| compound | symmetry | case | method | remark | result | experiment |
|---|---|---|---|---|---|---|
| CuI | C2/m | - | SCAN0 | - | calculated energy band gap 3.87 eV | CuI (F-43m): band gap 3.0 eV (approximate) |
| Sc4PbGe3 | Cm, #8 | - | r2SCAN | - | mean atomic volume 20.6 Å³ per atom | - |
| SrCuSeF | P4/nmm | -1% uniaxial strain along [110] | WC | - | calculated energy band gap 1.07 eV | SrCuSeF (P4/nmm): band gap 2.8 eV (film, UV-vis-NIR optical transmission) |
| TiHf4 | R-3m, #166 | constrained to the TiTa4 lattice | LDA | - | mean density of states in a window of roughly ±0.2 eV centred on E_F 1.415 states/eV per atom | - |
| InGaAl2P4 | I-4 | - | r2SCAN | without LO-TO splitting | highest Γ-point phonon frequency 448 1/cm | - |
| TiIrGe | P-6m2, #187 | uniaxial strain ∥ [0001]: +0.75% | PBEsol | - | mean atomic volume 14.8 Å³ per atom | - |
| RbKBr2 | Fm-3m, #225 | - | PBEsol | - | wavenumber of the lowest-lying optical phonon at the Brillouin zone centre (negative if imaginary) 79.84 1/cm | - |
| BaCaS2 | P63/mmc | - | PBEsol | - | mean atomic volume 26.4 Å³ per atom | - |
| Ga4AlNSb4 | R3m | - | HSE06 | - | calculated energy band gap 0.00 eV | - |
| LiAgIn2Se3S | P1, #1 | - | HSE06 | - | calculated energy band gap 1.91 eV | - |
| Mo4ZnAlC2 | P-6m2 | - | PET-MAD-S 1.6 (machine-learned potential) | - | elastic modulus C44 110.5 GPa; ν_H 0.259; longitudinal wave velocity of the polycrystalline aggregate 6.110 km s⁻¹; transverse acoustic velocity v_T in polycrystalline form 3.483 km s⁻¹; θ_D^el 485.5 K | - |
| Cs2SrCdCl6 | Fm-3m, #225 | - | DD-PBE0 | - | calculated energy band gap 7.42 eV | - |